DFT results

## Sn6FeMgO8 in #12, spin-paired calculation
r2SCAN+rVV10 results
volume: 15 Å³ per atom

## TcCdO3 in #62
DFT (r2SCAN) results
calculated least direct gap: 1.40 eV

## RuCeTe in #216
hybrid DFT (HSE06) results
calculated band gap: 0.8 eV

## CrBaCsF6 in #216
r2SCAN+U results
remark: the magnetic order is undecided
magnetic moment: 0.3 μB per atom

## TiThCl8 in #5
r2SCAN+rVV10 results
magnetic moment: 0.0 μB per atom

## TiCaAg2O4 in #58
DFT-PBE results
magnetic moment: 0.0 μB per atom

## NiKI4 in #88
r2SCAN+rVV10 results
largest atomic moment: 1.50 μB
magnetisation: 0.00 T
lead of parallel spins over the best other order: -31.4 meV per magnetic atom

## AlPt2Sc2 in #12
DFT (r2SCAN) results
density: 9.27 g/cm³
energy above competing phases: 95 meV/atom
cohesive energy: 5.77 eV/atom
states at Fermi level: 0.71 per eV per atom

## ScMn2RbTe4 in #67
r2SCAN+rVV10 results
density: 4.17 g/cm³
energy above competing phases: 171 meV/atom
cohesive energy: 3.62 eV/atom

## CrBO3 in R-3c
hybrid DFT (HSE06) results
calculated least direct gap: 4.64 eV
density: 4.27 g/cm³

## alpha-ZrSi in Pnma
DFT-PBE results
volume: 18 Å³ per atom
experimental value: volume = 17.41 Å³/atom (diffraction)

## LiCl·H2O in #63
r2SCAN+D3 results
magnetic moment: 0.0 μB per atom

## HgNi4Y in #216
DFT (r2SCAN) results
density: 10.25 g/cm³
energy above competing phases: -7 meV/atom
cohesive energy: 4.16 eV/atom
states at Fermi level: 0.46 per eV per atom

## PbRh2BaSb in #107
DFT (r2SCAN) results
magnetic moment: 0.0 μB per atom

## Mn4Ni3LaO12 in #204
DFT (r2SCAN) results
largest atomic moment: 2.73 μB
magnetisation: 0.42 T
size of the spin polarisation at Fermi level: 100 %
lead of parallel spins over the best other order: -46 meV per magnetic atom

## TiCr2La2BaO9 in #65
r2SCAN+U results
volume: 12 Å³ per atom